DFT results

r2SCAN run on ordered Au3In0.5Al0.5 [P4/mmm, #123], same cell size and shape as Pt6InAl finished: lowest optical phonon at the zone centre (negative if imaginary) = 64.47 cm⁻¹
BEEF-vdW run on ordered Si2.5Sn1.5C [Cm, #8] finished: theoretical band gap = 0.0 eV
PBEsol run on hexagonal lanthanum oxide finished: lattice constant a = 3.905 Å, lattice constant c = 6.036 Å, density = 6.789 g/cm³, mean distance to the nearest neighbour = 2.418 Å, shortest distance from La to its first shell of neighbours = 2.348 Å, longest distance from La to its first shell of neighbours = 2.697 Å [measured: a = 3.937, c = 6.13 Å (hexagonal), density 6.51 g/cm³ (approximate)]
HSE06 run on ZnBi2O4 [C2/m] finished: theoretical smallest direct gap = 3.231 eV
HSE06 run on Hf2Pt3Si4 [P-3m1, #164] (remark: doubtful: it includes the strain energy of another functional's geometry) finished: formation energy = -0.7 eV/atom
HSE06 run on CoIn4 [Im-3m, #229] finished: formation energy = 0.0 eV/atom
MACE-MPA-0 (machine-learned potential) run on HgAlNO [Pmma, #51] finished: bulk modulus = 86 GPa
LDA run on K2AgF3 [P-3m1, #164] finished: theoretical smallest direct gap = 1.935 eV
rMS-RPBEl run on InAl3STe5 [Cm], at 1.5 GPa (remark: doubtful) finished: electron effective mass = 0.28 m_e
DD-r2SCANH run on Al2BAs3 [Imm2, #44], under +0.75% shear between [001] and [100] finished: theoretical band gap = 1.5 eV
TM run on BaFePtP2 [F222], -1.5% uniaxial strain along [110] finished: magnetic moment = 0.0 μB/atom
r2SCAN+D3(BJ) run on TeS2 (tellurium disulfide) [P2_12_12_1, #19] finished: formation energy = 0.1 eV/atom
r2SCAN run on AgSn [Pm-3m, #221] finished: theoretical band gap = 0.0 eV
rVV10 run on C10H6S2 [P-1, #2] finished: electron effective mass = 1.45 m_e
r2SCAN run on Rb2KAg3Sb2 [R-3m], -1% biaxial strain in the (10-10) plane finished: strain normal to the (10-10) plane = 1.190 %
LDA run on fcc argon finished: theoretical band gap = 8.5 eV [measured: band gap 14.2 eV (fcc)]
r2SCAN run on CuGePSe [R3m, #160] finished: lattice constant a = 3.845 Å, lattice constant c = 19.05 Å, density = 5.026 g/cm³, mean distance to the nearest neighbour = 2.279 Å, shortest distance from Ge to its first shell of neighbours = 2.359 Å, longest distance from Ge to its first shell of neighbours = 2.418 Å
r2SCAN run on Cs2Au2HfSe4 [C222] finished: electron effective mass = 0.27 m_e
PBEsol run on Mg2SnO4 (magnesium orthostannate) [P-3m1, #164] finished: density = 4.563 g/cm³, mean distance to the nearest neighbour = 1.982 Å, lattice constant a = 6.080 Å, lattice constant c = 5.259 Å, mean distance from the Sn site to its 4 nearest neighbours = 1.968 Å [measured: Mg2SnO4 (Fd-3m): density 4.74 g/cm³]
MACE-MPA-0 (machine-learned potential) run on Ti3Mo5 [Cmmm, #65] finished: shear modulus (Hill average) = 46.43 GPa, Young's modulus (Hill average) = 128.5 GPa, Poisson's ratio (Hill average) = 0.384, longitudinal speed of sound in a polycrystal = 5.494 km/s, transverse speed of sound in a polycrystal = 2.382 km/s, elastic Debye temperature = 319.2 K
WC run on TiZnCd2 [P4/mmm] finished: volume = 17 Å³/atom
SOGGA11 run on CrFe5Pt [R3m, #160] finished: magnetic moment = 1.2 μB/atom
PET-OMAD-S (machine-learned potential) run on SnO2 [P21/c] finished: volume = 14 Å³/atom [measured: SnO2 (P42/mnm): volume 11.92 Å³/atom (diffraction)]
LDA run on TiPt2S3Se3 [P3m1, #156], (0001) plane strained biaxially by +0.8% (remark: doubtful: the gap is so narrow that the bands may be crossed or inverted) finished: theoretical band gap = 0.1 eV
LDA run on RhNiAl [P3m1, #156] finished: theoretical band gap = 0.0 eV
PBEsol+DMFT run on BaV4O6 [P4/mmm, #123] finished: largest lasting moment of a d shell in the paramagnet = 0.882 μB, largest instantaneous moment of a d shell = 1.909 μB, mass enhancement of the quasiparticles = 1.923
HSE06 run on InAl4P2As3 [I-4m2, #119] finished: lowest optical phonon at the zone centre (negative if imaginary) = 58.96 cm⁻¹
HSE06+D3(BJ) run on C12H4F4Cl2O2 [P-1, #2], at 1 GPa finished: theoretical band gap = 2.2 eV
PBEsol run on Nb5WSi4 [P4/mmm] finished: bulk modulus = 194 GPa
r2SCAN run on Mg3RuPd2Si3 [P-62m] finished: density of states within about 0.2 eV of the Fermi level = 0.408 states/eV per atom
PBEsol run on Ag2AuIn [P4/mmm, #123] finished: volume = 18 Å³/atom
LDA+U run on Rb2NaFeBr6 [Immm], spins 120° spiral finished: magnetic moment = 0.0 μB/atom